First-principles data

r²SCAN run on Li2ZrF6 (C2/c) finished: volume per atom = 10 Å³/atom; vs experimental value: Li2ZrF6 (P-31m): volume = 11.12 Å³/atom (diffraction)
r2SCAN+U run on SrInMoF6 (P-31c) finished: volume per atom = 19 Å³/atom
r²SCAN run on K8Rh3O8 (C2/m) finished: volume per atom = 21 Å³/atom
r2SCAN+rVV10 run on Rb2Mg3SnAs4 (Cm) finished: volume per atom = 28 Å³/atom
r²SCAN run on Li3Sc3GeSe8 (R-3m) finished: volume per atom = 22 Å³/atom
r²SCAN run on DyPdSb (P6_3mc) finished: volume per atom = 22 Å³/atom
r²SCAN run on MnPa4O10 (I4/m) finished: volume per atom = 13 Å³/atom
r²SCAN run on SrZn3Ge2 (C2/m) finished: volume per atom = 20 Å³/atom
r2SCAN+rVV10 run on LaCu2Sb2O4Te2 (I4/mmm) finished: volume per atom = 18 Å³/atom
r2SCAN+rVV10 run on Li4ZnBr6 (Cc) finished: volume per atom = 26 Å³/atom
r²SCAN run on Ag3HfF8 (Pm-3m) finished: volume per atom = 13 Å³/atom
r²SCAN run on HfPdGa5 (P4/mmm) finished: volume per atom = 17 Å³/atom
r2SCAN+rVV10 run on RbCaBrCl2 (P4mm) finished: volume per atom = 32 Å³/atom
r²SCAN run on CaGaSn (P6_3/mmc) finished: volume per atom = 26 Å³/atom
r2SCAN+rVV10 run on FrFeS2 (C2/c) finished: volume per atom = 30 Å³/atom
r²SCAN run on La2Fe2GeSi (P4mm) finished: volume per atom = 21 Å³/atom